LuIr$_{3}$B$_{4}$ in P6$_{3}$/m, No. 176; r2SCAN; volume: 11.1 Å3/atom
C15 ZrCo$_{2}$; r2SCAN; volume: 14.0 Å3/atom; vs measured: volume = 13.89 Å³/atom (diffraction)
AlSb (aluminium antimonide); r2SCAN+D4; volume: 29.2 Å3/atom; vs measured: volume = 28.86 Å³/atom (diffraction)
Pb$_{2}$ZnSi$_{2}$O$_{7}$ in P$\bar{4}$2$_{1}$m, No. 113; vdW-DF3-opt2; volume: 14.3 Å3/atom
LiPd$_{2}$Pb in Fm$\bar{3}$m, No. 225; r2SCAN; volume: 16.6 Å3/atom; vs measured: volume = 16.26 Å³/atom (diffraction)
Cu3I2Cl in Cc; r2SCAN+rVV10; volume: 23.9 Å3/atom
Sc$_{2}$Ir$_{2}$B$_{8}$H in Pm, No. 6, treated as non-magnetic; r2SCAN; volume: 9.0 Å3/atom
ScTaN$_{2}$ in P6$_{3}$/mmc, No. 194; PBE; volume: 10.8 Å3/atom